Calculated properties

huntite-type YAl3(BO3)4; HSE06; calculated band gap: 7.39 eV; vs measured: optical gap = 7.29 eV (vacuum-ultraviolet transmission cutoff)
BaCaTi2O6 (I4mm); HSE06; calculated band gap: 3.67 eV
ordered CaGe0.5Si0.5N2 (Pc, monoclinic); HSE06; calculated band gap: 4.11 eV
Al2CO (R-3m, rhombohedral); HSE06; calculated band gap: 1.76 eV
Y2BeO4 (Pnma, orthorhombic); G0W0 with spin-orbit coupling; calculated band gap: 6.54 eV
LiRhAl3 (Cmcm, orthorhombic); r²SCAN+rVV10; calculated band gap: 0.00 eV
Sc3O4Br (Cmcm); HSE06; calculated band gap: 5.62 eV
RbScS2 (P63/mmc, hexagonal); r²SCAN; calculated band gap: 2.17 eV
ThTi2O6 (C2/c, monoclinic); HSE06; calculated band gap: 4.91 eV
wurtzite-stannite Cu2CdGeS4; HSE06; calculated band gap: 1.72 eV; vs measured: band gap = 2.05 eV (orthorhombic wurtzite-like, quoted from earlier experiment)
Y2Te5 (Cmcm, orthorhombic); HSE06; calculated band gap: 0.00 eV
Ca2BeN2 (I4/mmm); HSE06; calculated band gap: 2.00 eV
Sc2NiGe (P21/m, monoclinic); r²SCAN; calculated band gap: 0.00 eV
trigonal K2GeF6; HSE06; calculated band gap: 8.74 eV
Cu2SiTe2Se (Cmc21, orthorhombic); r²SCAN; calculated band gap: 0.49 eV
Rb2LaCl5 (Pnma, orthorhombic); HSE06; calculated band gap: 6.40 eV